Computed values

formula; space group; case; functional; atomic volume [Å³ per atom]; measured
CrW3O12; Cm, #8; -; DFT (PBEsol); 13.6; -
GaIn4Ti5; P4/mmm, #123; -; DFT (PBEsol); 17.8; -
NbCuO3; C2/m, #12; uniaxial strain ε = +1.5% along [100]; DFT (PBEsol); 13.9; unstrained NbCuO3 (C2/m): volume = 13.54 Å³/atom (diffraction)
Hf2Nb2B3; C2/m; +1% biaxial strain in the (001) plane; PET-OMAD-S (machine-learned potential); 14.8; -
Pt7Sn; Fm-3m; -; DFT-LDA; 15.3; -
Ag4SrGe3; P4/mmm, #123; -; MACE-MPA-0 (machine-learned potential); 21.5; -
BaMg2Si2O7; C2/c; -2% uniaxial strain along [100]; r2SCAN+D3(BJ)-ATM+SOC; 12.9; unstrained BaMg2Si2O7 (C2/c): volume = 13.19 Å³/atom (diffraction)
NiAs-type BeTe; P63/mmc; at 10 GPa; HSE06 hybrid DFT; 17.0; -
Bi6OsO12; R-3, #148; -; MACE-MPA-0 (machine-learned potential); 15.4; -
V2PtSe6; C2/m, #12; spin-unpolarized; rev-vdW-DF2; 20.0; -
Al6PAs2Sb3; Cm; -; PET-MAD-S 1.6 (machine-learned potential); 25.7; -
Mo3W2Nb3; Immm, #71; (001) biaxial strain, ε = -2%; r2SCAN meta-GGA; 16.1; -